First-principles data

Task: estimate the PBE result for a (100)-oriented slab of MoPt (approximately 9 Å in thickness, {0001}-oriented in the parent hexagonal frame, iron in place of the outermost molybdenum).
Answer: magnetic moment 0.8 μB/atom

Task: estimate the LAK result for SnGeTe2 (space group R3m).
Answer: calculated highest occupied to lowest unoccupied eigenvalue gap 0.093 eV

Task: estimate the PBE result for a neutral Ta vacancy (12-fold site) in Ta5As4 (space group I4/m) (27-atom cell).
Answer: density of electronic states g(E) within roughly 0.4 eV on either side of the Fermi level 0.435 states/eV per atom

Task: estimate the HSE06@PBE result for the (110) surface of ZnTe (space group F-43m) (4.4 Å film).
Answer: valence band maximum below the vacuum level 5.9 eV
When it is measured, the ionisation energy is 5.76 eV ((110) face).

Q: What does r²SCAN give for GeSiO4 (space group I41/amd)?
A: The frequency of the highest optical mode at Γ in the computed cell is 1014 1/cm.

Q: What does PBEsol give for La at the Ba position in tetragonal barium manganese arsenide (space group I4/mmm, tetragonal) (site fraction 1/5)?
A: The net spin magnetisation per cell is 0.001 Bohr magnetons and the largest local magnetic moment (spin contribution) is 3.164 Bohr magnetons.

Task: estimate the HSEsol result for a nanosheet of tetradymite Bi2Te2S (1 ML).
Answer: calculated energy band gap 1.4 eV
When bulk Bi2Te2S (R-3m) is measured, the band gap is 0.22 eV (polycrystal, from the Seebeck coefficient against temperature).

Q: What does PBEsol give for fluorite-type Al2Cu(110) surface (10.2 Å thin film) (remark: doubtful)?
A: The density of electronic states g(E) within roughly 0.2 eV on either side of the Fermi level is 0.324 states/eV per atom.

Task: estimate the SevenNet-l3i5+D3(BJ) (machine-learned potential) result for monoclinic YTaBr8 (space group P2, monoclinic).
Answer: ΔH_f -1.5 eV per atom

Task: estimate the PBEsol result for triclinic Cd6Hg2MgZnSe10 (space group P1, triclinic).
Answer: electron effective mass m* 0.04 m₀

Task: estimate the PBE result for the (11-20) surface of InAl2P3 (space group P3m1) (7.9 Å film) (remark: doubtful: it includes the strain energy of another functional's geometry).
Answer: surface energy γ 0.7 J/m²

Q: What does PBEsol give for a neutral Ge vacancy defect (site 2 of 5) in rhombohedral Ge5Si9 (space group R3m, rhombohedral) (supercell of 42 atoms)?
A: The calculated highest occupied to lowest unoccupied eigenvalue gap is 0.000 eV.

Task: estimate the PBEsol+D3(BJ) result for orthorhombic Cd2HgSeTe2 (space group Imm2, orthorhombic) (remark: doubtful: it includes the strain energy of another functional's geometry).
Answer: ΔH_f -0.2 eV per atom

Q: What does LDA give for hexagonal manganese bismuth (space group P6_3/mmc, hexagonal)?
A: The largest local magnetic moment (spin contribution) is 3.218 Bohr magnetons.
As measured, it has an ordered moment of 3.9 μB (for Mn, at 5 K, by neutron diffraction, on a single crystal).

Q: What does PBEsol give for a neutral Ga vacancy defect (site 4 of 5) in monoclinic Ga5PAs4 (space group Cm, monoclinic) (supercell of 30 atoms)?
A: The mean radial shift ⟨Δr⟩ of the defect's first neighbours (negative if inward) is -0.275 Å and the largest displacement of a host atom is 0.303 Å.

Q: What does PBEsol give for rhombohedral InBNSb (space group R3m, rhombohedral)?
A: The a-axis length is 3.617 Å and the c lattice constant is 18.09 Å.

Q: What does SevenNet-l3i5 (machine-learned potential) give for the (010) surface of Zn2CdHg3Te6 (space group Cm) (20.1 Å film)?
A: The surface energy γ is 0.1 J/m².

Q: What does MACE-MPA-0+D3(BJ) (machine-learned potential) give for a neutral P vacancy defect (next to 1 Ga and 3 In) in hexagonal InGa2P3 (space group P6_3mc, hexagonal) (relative to the pure elements, supercell of 36 atoms)?
A: The defect formation enthalpy ΔH_f is 1.3 eV.

Q: What does PBEsol give for the (100) surface of TaW2Si6 (space group C2/m) (4.0 Å film)?
A: The density of electronic states g(E) within roughly 0.2 eV on either side of the Fermi level is 0.918 states/eV per atom.

Q: What does HSE06@PBE give for orthorhombic Ga2SeS(100) surface (space group Pmn2_1, orthorhombic) (3.7 Å thin film)?
A: The valence band maximum below the vacuum level is 6.2 eV.

Q: What does PET-OMAD-S (machine-learned potential) give for Li2VO2F (space group C2/m)?
A: The mean atomic volume is 8 Å³ per atom.

Task: estimate the PBEsol result for a neutral S-on-Re antisite in rhombohedral MoRe3S4Te4 (space group R3m, rhombohedral) (relative to the pure elements, supercell of 48 atoms).
Answer: defect formation enthalpy ΔH_f 2.8 eV

Task: estimate the PBE0@PBE result for MgCdSSe (space group P3m1).
Answer: calculated energy band gap 3.0 eV

Task: estimate the LDA result for a neutral In vacancy defect (next to 4 As) in trigonal In2AlAs2Sb (space group P3m1, trigonal) (supercell of 24 atoms).
Answer: calculated highest occupied to lowest unoccupied eigenvalue gap 0.000 eV

Task: estimate the rSCAN result for orthorhombic CrMoB4 (space group Immm, orthorhombic) (remark: doubtful: it includes the strain energy of another functional's geometry).
Answer: ΔH_f -0.3 eV per atom

Task: estimate the HSE03 result for beta-yttrium pyrosilicate(110) surface (space group C2/m, monoclinic) (10.7 Å thin film).
Answer: calculated direct band gap 5.575 eV

Q: What does LDA give for a neutral Ti-on-Cu antisite in tetragonal TiCu (space group P4/nmm, tetragonal) ((001) biaxial strain ε = -1.5%, 32-atom cell, Cu-rich limit)?
A: The defect formation enthalpy ΔH_f is 1.6 eV.

Q: What does HSE06@PBE give for NaSb3F10 (space group P63)?
A: The calculated widest band gap in the vicinity of the Fermi level is 6.323 eV and the calculated highest occupied to lowest unoccupied eigenvalue gap is 6.323 eV.
When it is measured, the band gap is 5.0 eV.

Q: What does PBEsol give for tetragonal AgFeAs (space group P4/nmm, tetragonal) (remark: doubtful: it includes the strain energy of another functional's geometry)?
A: The ΔH_f is 0.0 eV per atom.

Q: What does PBEsol give for the (110) surface of Mn (space group Fm-3m) (8.7 Å film) (remark: doubtful)?
A: The E_vac − E_F is 4.4 eV.
When Mn (I-43m) is measured, the work function is 4.1 eV (photoelectric).

Q: What does PET-OMAD-S (machine-learned potential) give for InAlS3 (space group R32)?
A: The G_Hill is 35.87 GPa, the Hill Young's modulus E_H is 94.86 GPa, the C11 is 146.8 GPa, the C12 is 73.39 GPa, the C13 is 55.71 GPa and the C33 is 139.4 GPa.

Task: estimate the PBEsol result for t-zirconium dioxide(100) surface (14.3 Å thin film).
Answer: average nearest-neighbor distance 2.039 Å, extent of the slab's atomic coordinates along the surface normal 13.12 Å and minimum distance between any two atoms 1.999 Å